Calculated properties

formula & space group & method & result & lab value \\
\hline
Sn$_2$CuNi & P3m1 & DFT-PBEsol & density 8.569 g/cm^3; average nearest-neighbor distance 2.553 Å; unit-cell edge length a 3.997 Å; unit-cell parameter c 15.12 Å; average of the 8 shortest interatomic distances from the Ni site 2.575 Å & - \\
NiAl2 & I4/mmm & DFT (r2SCAN) & density 4.778 g/cm^3; average nearest-neighbor distance 2.535 Å; unit-cell edge length a 3.114 Å; unit-cell parameter c 8.077 Å; average of the 14 shortest interatomic distances from the Ni site 2.737 Å & - \\
C5Si3 & P3m1 & DFT-PBEsol & density 3.305 g/cm^3; average nearest-neighbor distance 1.732 Å; unit-cell edge length a 2.648 Å; unit-cell parameter c 11.94 Å; average of the 4 shortest interatomic distances from the C site 1.640 Å & - \\
PtCo$_2$RuSi$_4$ & R$\bar{3}$m & DFT-PBE & density 8.714 g/cm^3; average nearest-neighbor distance 2.457 Å; unit-cell edge length a 4.002 Å; unit-cell parameter c 21.69 Å; average of the 8 shortest interatomic distances from the Pt site 2.602 Å & - \\
VMoGeSi3 & Amm2 & DFT (r2SCAN) & density 6.252 g/cm^3; average nearest-neighbor distance 2.576 Å; unit-cell edge length a 4.524 Å; b-axis lattice constant 4.530 Å; unit-cell parameter c 7.875 Å; average of the 10 shortest interatomic distances from the V site 2.609 Å & - \\
AgLaOSe & P3m1 & DFT-PBEsol & density 6.210 g/cm^3; average nearest-neighbor distance 2.430 Å; unit-cell edge length a 4.173 Å; unit-cell parameter c 6.059 Å; average of the 3 shortest interatomic distances from the Se site 2.513 Å & - \\
InGd & Pm$\bar{3}$m & DFT-PBEsol & density 8.626 g/cm^3; average nearest-neighbor distance 3.240 Å; unit-cell edge length a 3.741 Å; average of the 8 shortest interatomic distances from the In site 3.240 Å & a = 3.83 Å (diffraction) \\
C15 Al$_2$Ca & Fd$\bar{3}$m & DFT-PBE & density 2.422 g/cm^3; average nearest-neighbor distance 2.998 Å; unit-cell edge length a 8.019 Å; average of the 16 shortest interatomic distances from the Ca site 3.362 Å & density = 2.405 g/cm³ (X-ray density), a = 8.035 Å (MgCu2 type) \\